CuRuAl12 [R-3, rhombohedral] by MACE-MPA-0 (machine-learned potential) -> bulk modulus B0 103 GPa
VRh2 [I4/mmm, tetragonal], fixed CrRh2 cell by HSE06 -> bulk modulus B0 327 GPa
Co2WSi3 [P-4m2] by PBEsol -> bulk modulus B0 216 GPa
Ag2In3Bi [Fmm2, orthorhombic] by HSE06 -> bulk modulus B0 53 GPa
BeAg2PbS4 [I-42m, tetragonal] by PBEsol -> bulk modulus B0 66 GPa
Al2TeSe2 [P1, triclinic] by PET-OMat-S (machine-learned potential) -> bulk modulus B0 24 GPa
β-InSe, P63/mmc before relaxation by r2SCAN+D3(BJ) -> bulk modulus B0 27 GPa [observed: InSe (R3m): bulk modulus = 34.6 GPa (the Reuss average, a lower bound, from the elastic constants)]
MgMn3SeSTe2 [Cm] by MACE-MPA-0 (machine-learned potential) -> bulk modulus B0 45 GPa
Sc4IrCoPd2 [R-3m, rhombohedral] by MACE-MPA-0 (machine-learned potential) -> bulk modulus B0 122 GPa
VRuCoNi [Pmmm, orthorhombic], fixed VRuCoPt cell by PBEsol -> bulk modulus B0 153 GPa
Co2Pt2Ni3Al7 [P4/mmm, tetragonal] by r2SCAN -> bulk modulus B0 191 GPa
TaRhCu2Ni2 [Imm2, orthorhombic] by PBEsol -> bulk modulus B0 240 GPa
Y3ScAl4O12 [Pm, monoclinic] by HSE06 -> bulk modulus B0 215 GPa
Hf2FeCo [P4/mmm] by MACE-MPA-0 (machine-learned potential) -> bulk modulus B0 142 GPa
Cs2Rb2Mg4Sb3As [I4mm, tetragonal] by r2SCAN -> bulk modulus B0 20 GPa
YTi2Ru3 [P4/mmm, tetragonal] by MACE-MPA-0 (machine-learned potential) -> bulk modulus B0 164 GPa
HfGeO4 [Pc, monoclinic] by SevenNet-0 (machine-learned potential) -> bulk modulus B0 186 GPa [observed: HfGeO4 (I41/a): bulk modulus = 242 GPa (high-pressure angle-dispersive powder X-ray diffraction)]
LiHfIrGe [F-43m, cubic] by r2SCAN -> bulk modulus B0 167 GPa
Mn2Hf3Si4 [C2/m, monoclinic] by PET-OMat-S (machine-learned potential) -> bulk modulus B0 163 GPa
CsNaMgCdBi2 [Pmm2, orthorhombic] by MACE-MPA-0 (machine-learned potential) -> bulk modulus B0 16 GPa
Hf2SnGeO8 [Pmmm, orthorhombic] by SevenNet-0 (machine-learned potential) -> bulk modulus B0 187 GPa
RbCrTeO6 [P312, trigonal] by PBEsol -> bulk modulus B0 55 GPa
TaCoCu4 [F-43m, cubic] by SevenNet-l3i5 (machine-learned potential) -> bulk modulus B0 241 GPa
Hf3Pd5 [P4/mmm] by PET-OMAD-S (machine-learned potential) -> bulk modulus B0 160 GPa
HgBi2 [P-3m1, trigonal] by r2SCAN (remark: doubtful: it relaxed to a cell whose proportions differ from the given one's by over 8%) -> bulk modulus B0 19 GPa
GaAl4B3As8 [Cm, monoclinic] by SevenNet-0 (machine-learned potential) -> bulk modulus B0 76 GPa
Ti3Pt [Cmcm] by r2SCAN -> bulk modulus B0 136 GPa
CuIn4GaO8 [F-43m, cubic] by MACE-MPA-0 (machine-learned potential) -> bulk modulus B0 122 GPa
YScTl2S4 [P2/m, monoclinic] by PBEsol -> bulk modulus B0 54 GPa
Cs2HfF4Cl2 [C2/m, monoclinic] by r2SCAN -> bulk modulus B0 15 GPa
Ga2Se3S2 [Cm] by PET-OMAD-S (machine-learned potential) -> bulk modulus B0 27 GPa
CaTiCl6 [R-3, rhombohedral] by LDA -> bulk modulus B0 30 GPa